Simulation summary

* KTlRe2O8 [P1]: r2SCAN meta-GGA (remark: without LO-TO splitting) maximum zone-center phonon frequency (no LO-TO splitting) 1000 cm^-1
* Fe2Ni [I4/mmm]: r2SCAN meta-GGA bulk modulus K 181 GPa; vs measured: Fe2Ni (alloy, Fm-3m): bulk modulus 101.6 GPa (298 K, adiabatic)
* ScZr2 [Cmcm], spin-orbit: if heavy: linear response in r²SCAN electron-phonon coupling strength 0.82
* TbNi2Al3 [P6/mmm]: r2SCAN meta-GGA theoretical density 6.30 g/cc, formation energy with respect to competing phases 24 meV atom⁻¹, electronic density of states at the Fermi level N(EF) 0.48 per eV per atom
* Cd3MnO4 [Pmn21]: r²SCAN+U (remark: the magnetic order is undecided) maximum on-site magnetic moment 4.03 μ_B, magnetisation μ0M 0.00 T, absolute value of the spin polarization at EF 0.00 %, energy of the lowest non-ferromagnetic order relative to the ferromagnetic state -3 meV per magnetic atom
* Na4ZnP2 [R-3m]: G0W0@r²SCAN G0W0 Fermi surface complexity factor for electrons 1, G0W0 electron effective mass along the lightest direction 0.21 m0, G0W0 electron effective mass along the heaviest direction 0.24 m0, assured electron complexity factor (G0W0) 1, assured electron density-of-states effective mass (G0W0) 0.22 m0
* Ag2ZnGeTe4 [I-4], temperature: 300, bands: hse06, carriers: electrons, doping: 19: AMSET without the carriers' screening of phonons (r²SCAN's bands fitted to HSE06's, with spin-orbit coupling) n-type Seebeck coefficient S (10¹⁹ cm⁻³, 300 K, AMSET) -128 uV/K, AMSET power factor at 300 K and optimal electron doping 10.7 μW/(cm K²), peak n-type thermoelectric power factor S²σ at 300 K along the most favorable axis, from AMSET 11.9 μW/(cm K²), n-type power factor anisotropy at 300 K (AMSET, best-axis peak over worst-axis value at the same doping) 1.4, maximum n-type thermoelectric figure of merit at 300 K for an assumed κL 0.21
* Ba2NiMoO6 [Fm-3m], temperature: 300: Boltzmann equation in PET-OMat, on a structure that the potential relaxed and DFT didn't average κL at 300 K (MLIP, BTE) 5.60 W m-1 K-1, κph at 300 K along the most thermally conductive direction, from the BTE using a machine learning potential (MLP) 5.60 W m-1 K-1, lattice thermal conductivity along the least conductive direction at 300 K (BTE, machine-learned potential) 5.60 W m-1 K-1, MLIP-based Boltzmann-transport lattice thermal conductivity anisotropy (highest/lowest direction) at 300 K 1.00, mean phonon thermal conductivity κph at 300 K for isotopically pure material (Boltzmann transport, machine-learned force field) 5.68 W m-1 K-1, average phonon linewidth-to-frequency ratio at 300 K from the Boltzmann transport equation with a machine-learned interatomic potential 1.69 %